When downeyite (SeO₂) is calculated with r²SCAN+D3(BJ), the lattice constant a is 8.329 Å, the lattice constant c is 5.073 Å, the mass density is 4.189 g/cm^3 and the avg. NN distance r_NN is 1.687 Å. When it is measured, a = 8.362, c = 5.061 Å (286 K, diffraction) and the density is 4.162 g/cm³ (selenolite).
We ran vdW-DF-C09 on MgMoN₂ (magnesium molybdenum nitride) [P6₃/mmc, no. 194] (uniaxial [0001] strain of +2%, laterally clamped) and found that its theoretical band gap E_g is 0.83 eV.
We ran r²SCAN+D3(BJ) on GaPSe₄ [P4̄2c, no. 112] (at a pressure of 1.5 GPa) and found that its mean atomic volume is 25.7 Å³/atom.
We ran AM05 on Au5Sn [C2] and found that its E_form is -0.06 eV/atom. Experimentally, Au5Sn (ζ′, hcp, R32) has a formation enthalpy of -34.8 kJ/mol.
We ran PET-OMat-S (machine-learned potential) on ordered NiSn₁.₂₅Ge₀.₇₅ [P4̄3m, no. 215] (uniaxial [001] strain of +2.4%, laterally clamped) and found that its E(ε) − E(0) is 3.904 meV atom⁻¹ and its axial stress under uniaxial loading (tensile positive) is 2.692 GPa.
When ScZrPSe [R3m] is calculated with r²SCAN, the mean atomic volume is 19.7 Å³/atom.
We ran r²SCAN on SrAl4S7 [C2/c] (-1% uniaxial strain along [010]) and found that its theoretical min. direct gap is 3.415 eV.
We ran PET-OMAD-S (machine-learned potential) on Zr₆C₃N₂ [C2/m, no. 12] (remark: without LO-TO splitting) and found that its highest optical phonon frequency at Γ is 643 cm^-1.
We ran GGA-PBEsol on Heusler MnCo₂Ge (under uniaxial strain of +0.8% in the [111] direction) and found that its wavenumber of the lowest-lying optical phonon at the Brillouin zone centre (negative if imaginary) is 215.9 cm^-1.
When SrMnSn intermetallic [P4/nmm, no. 129] (using the BaMnSn cell parameters) is calculated with rev-vdW-DF2, the highest spin moment of any atom is 3.811 Bohr magnetons.
When Ga₆AlAs₇ (gallium aluminum arsenide) [I4̄m2, no. 119] is calculated with HSE, the theoretical band gap E_g is 1.52 eV.
We ran GGA-PBEsol on Cs₂SrPbCl₆ (cesium strontium lead chloride) [Fm3̄m, no. 225] and found that its mean atomic volume is 35.6 Å³/atom.
We ran MACE-MPA-0 (machine-learned potential) on Ti₃Pd₂Zn intermetallic [P4mm, no. 99] (remark: doubtful: it relaxed to a cell whose proportions differ from the given one's by over 8%) and found that its mean atomic volume is 15.8 Å³/atom.
We ran TPSS on La3YC8 [Immm] (remark: doubtful: it includes the strain energy of another functional's geometry) and found that its mixing energy relative to YC₂ and LaC₂ in the I4/mmm structure is 24.05 meV atom⁻¹.
When BaIn₂ intermetallic [Imma, no. 74] is calculated with GGA-PBEsol, the mean atomic volume is 31.2 Å³/atom.
We ran HSE on Ga2CO [I-42d] (on the lattice of Al2CO) and found that its theoretical min. direct gap is 3.252 eV.
When W₂Ta₃ intermetallic [C2/m, no. 12] is calculated with GGA-PBEsol, the mean atomic volume is 16.7 Å³/atom.
We ran HSE on LiAgIn2Te4 [I-4] and found that its theoretical min. direct gap is 1.639 eV.
When CaTlSbI4Br2 [C2] is calculated with r²SCAN (remark: without LO-TO splitting), the highest optical phonon frequency at Γ is 191 cm^-1.
We ran GGA-PBEsol on LaTiNiAs2 [I-4m2] and found that its mean atomic volume is 18.7 Å³/atom.
When CdZn₂SSe₂ [I4̄m2, no. 119] is calculated with PBEsol+D3, the harmonic average of the effective mass of holes over crystal directions is 0.255 m0.
We ran r²SCAN on Sr₂HfS₄ (strontium hafnium sulfide) [Pbam, no. 55] (remark: without LO-TO splitting) and found that its highest optical phonon frequency at Γ is 337 cm^-1.
When α-NO₂ is calculated with HSE06+D3(BJ), the theoretical band gap E_g is 4.60 eV.
When Ir₂CuAl intermetallic [P4mm, no. 99] is calculated with PET-MAD-S 1.6 (machine-learned potential) (remark: without LO-TO splitting), the highest optical phonon frequency at Γ is 334 cm^-1.